Calculated properties

With r²SCAN, we obtain for Sr2CoGe in R3m, rhombohedral (remark: doubtful: differences from other cells or methods may come from unequal k-meshes, smearings or other settings) an elastic tensor component C44 of 3.36 GPa.
With MS-PBEl, we obtain for LiYCu4 in F-43m, cubic a ΔEf of -0.20 eV/atom.
With HSE06, we obtain for Cd6S5Se in P31m, trigonal (remark: doubtful: it includes the strain energy of another functional's geometry) a ΔEf of -0.74 eV/atom.
With PBEsol, we obtain for D022 NbAl3 ((110) biaxial strain, ε = -2%) a DOS near EF (about ±0.2 eV) of 0.156 states/eV per atom, a ⟨vF⟩ of 2.900 10⁵ m/s, an elastic strain energy of 14.10 meV per atom and a mean in-plane stress σ∥ (positive = tensile) of -7.520 GPa.
Calculations on In3GaAl2Sb6 in Cm, monoclinic (Cm site ordering, fraction of unlike pairs = 67%) with PET-MAD-S 1.6 (machine-learned potential) yield a ΔEf of -0.23 eV/atom.
Calculations on TaZn3 in P-6m2, hexagonal with HSE06 yield a bulk modulus B of 109 GPa.
Calculations on Ta4TeS7 in R3m, rhombohedral with r2SCAN+rVV10 yield a calculated energy gap of 0.00 eV.
With vdW-DF3-opt2, we obtain for PtP2O2 in R-3m, rhombohedral a DOS near EF (about ±0.2 eV) of 0.263 states/eV per atom.
With LDA, we obtain for Pt5GaAs in P4/mmm a reflectivity at 589 nm of 65.33 %, a real refractive index (589 nm) of 3.951, a 589 nm extinction coefficient of 4.590, a real refractive index (193 nm) of 2.013 and a 193 nm extinction coefficient of 2.082.
Calculations on Te in P3121 (-1.2% uniaxial strain along [0001]) with HSE06 yield a volume per atom of 36.5 Å^3/atom. Experiment gives unstrained Te (P3121) a volume of 33.99 Å³/atom (diffraction).
Calculations on VPd5 in Cmmm, orthorhombic ((100) biaxial strain, ε = -2.4%) with r²SCAN yield a DOS spin polarization near EF of 47.32 %, a max. atomic spin moment ms of 1.507 μ_B, an elastic strain energy of 10.75 meV per atom and a mean in-plane stress σ∥ (positive = tensile) of -5.244 GPa.
Calculations on LaHfBiO6 in P312, trigonal with r²SCAN (remark: doubtful) yield a hole eff. mass (directional harmonic avg.) of 3.423 m_e.
With HSE06+D3, we obtain for C6H10S2 in P21/c, monoclinic ((001) biaxial strain, ε = +1.5%) a me* of 0.89 m_e.
With SOGGA, we obtain for Mn3Au5 in Cmmm, orthorhombic (pressurized to 6 GPa) a calculated energy gap of 0.00 eV.
Calculations on Sc5In3 in P4/mmm with LDA (remark: doubtful: it includes the strain energy of another functional's geometry) yield a ΔEf of -0.42 eV/atom.
Calculations on MnFe4Co2Pd in P4/mmm, tetragonal with MACE-MPA-0 (machine-learned potential) yield a ΔEf of 0.08 eV/atom.